Computed values

Formula	Symmetry	lab value	Method	Calculated band gap E$_{g}$ [eV]
MnGa2S4	I-4	band gap = 3.75 eV (single crystal, along c, spectroscopic ellipsometry)	GW (G₀W₀@r²SCAN)	3.99
Cu$_{8}$O$_{17}$Sr$_{8}$	C2/m, No. 12	-	hybrid DFT (HSE06)	0.00
Na3RhPu3S8	R-3m	-	hybrid DFT (HSE06)	0.00
MnPRbS$_{4}$	I4/mcm, No. 140	-	hybrid DFT (HSE06)	2.44